Calculated properties

Q: What does SG4 give for Cd3Be2Se5 [Imm2] (remark: without LO-TO splitting)?
A: The top zone-centre optical mode is 504 cm-1.

Q: What does r2SCAN give for Pt5Li [P4/mmm] (on the lattice of Pt5Cu)?
A: The avg. NN distance rNN is 2.706 Å and the mean bond length between the Li site and its 12 nearest neighbours is 2.686 Å.

Task: estimate the sX-LDA result for AgAl3Bi2Se2 [P-4m2] (at 2 GPa) (remark: doubtful: the gap is so narrow that the bands may be crossed or inverted).
Answer: theoretical bandgap energy 0.14 eV

Q: What does r2SCAN give for ordered Cs2Cd0.5Zn0.5Ge [C2/m] (on the lattice of Cs4CdZnPb2) (remark: doubtful)?
A: The mh* (harmonic average over directions) is 0.873 m₀.

Task: estimate the r2SCAN-L result for Sn2C13Si [P3m1] (remark: doubtful: it includes the strain energy of another functional's geometry).
Answer: ΔEf 0.87 eV atom⁻¹

Task: estimate the rVV10 result for C6H2I2N2O [P212121].
Answer: mh* (harmonic average over directions) 1.448 m₀, G_Hill 4.81 GPa, VRH Young's modulus 12.72 GPa and Poisson's ratio (Hill) 0.322

Q: What does r2SCAN give for ZrPtGe [Pnma]?
A: The DOS near EF (about ±0.4 eV) is 0.239 states/eV per atom, the G_Hill is 88.88 GPa, the VRH Young's modulus is 229.3 GPa, the Poisson's ratio (Hill) is 0.290, the longitudinal sound velocity vl (polycrystalline) is 5.091 km s⁻¹ and the transverse sound velocity vt of the polycrystalline aggregate is 2.768 km s⁻¹.

Q: What does MACE-MPA-0 (machine-learned potential) give for Mn3B [Pnma] (remark: without LO-TO splitting)?
A: The top zone-centre optical mode is 560 cm-1.

Q: What does PET-OMat-S (machine-learned potential) give for NaRhS2 [P-3m1]?
A: The lowest ω_opt(Γ) (< 0 if imaginary) is 116.8 cm-1.

Q: What does HSE06 give for TaWNb2Si4Sb4 [I4mm]?
A: The ΔEf is -0.36 eV atom⁻¹.

Task: estimate the vdW-DF3-opt2 result for TiTaGe2Si2 [F222].
Answer: DOS near EF (about ±0.2 eV) 0.314 states/eV per atom

Task: estimate the PBEsol result for GdZn2SiGe [I4mm].
Answer: atomic volume 17.7 Å³/atom

Task: estimate the PBEsol result for Hf2Ti2Cr3N7 [R3m] (at 12 GPa).
Answer: lattice parameter a 3.023 Å, length of lattice vector c 48.54 Å, D_calc 9.167 g cm⁻³, avg. NN distance rNN 2.070 Å, shortest Cr nearest-neighbour distance 2.024 Å and d_max from Cr to its first coordination shell 2.064 Å

Task: estimate the r2SCAN result for Sc5YGaN7 [R3m].
Answer: theoretical bandgap energy 0.59 eV

Q: What does HSE06+D3(BJ) give for CH6F6N3As [R-3m] (at 3 GPa)?
A: The atomic volume is 8.6 Å³/atom.

Q: What does HSE06 give for Ca4ZnO5 [I4]?
A: The theoretical bandgap energy is 4.81 eV.

Q: What does WC give for ScTiHf2Pd12 [I4/mmm] (-0.5% uniaxial strain along [100])?
A: The DOS near EF (about ±0.4 eV) is 0.162 states/eV per atom.

Q: What does rigid-ion Morse (force field) give for post-perovskite ferric oxide [Cmcm]?
A: The atomic volume is 9.0 Å³/atom.
In the lab, Fe2O3 (R-3c) shows a volume of 10.09 Å³/atom (diffraction).

Q: What does SevenNet-0 (machine-learned potential) give for CoFePdNi [P2/m]?
A: The lowest ω_opt(Γ) (< 0 if imaginary) is 70.86 cm-1.

Task: estimate the HLE17 result for ordered Zr0.75Ti0.25O2 [I-42m] (-0.8% biaxial strain in the (001) plane).
Answer: mh* (harmonic average over directions) 1.840 m₀

Q: What does PBEsol+DMFT give for WIr3Co2 [C2/m] (-1.5% uniaxial strain along [001])?
A: The long-time d-shell moment in the paramagnet (maximum over sites) is 0.459 μB, the largest instantaneous d-electron local moment is 1.541 μB and the quasiparticle mass enhancement 1/Z is 1.444.

Task: estimate the BLYP result for Ti3AlN [Pm-3m].
Answer: atomic volume 14.5 Å³/atom

Q: What does r2SCAN give for W2CrSe4Te2 [P3m1] (remark: doubtful: it includes the strain energy of another functional's geometry)?
A: The ΔEf is -0.39 eV atom⁻¹.

Task: estimate the HSE06+D3 result for C6Al2Cl10N2S4 [P-1] (at 3 GPa).
Answer: d_max from Cl to its first coordination shell 2.164 Å and volumetric change -16.96 %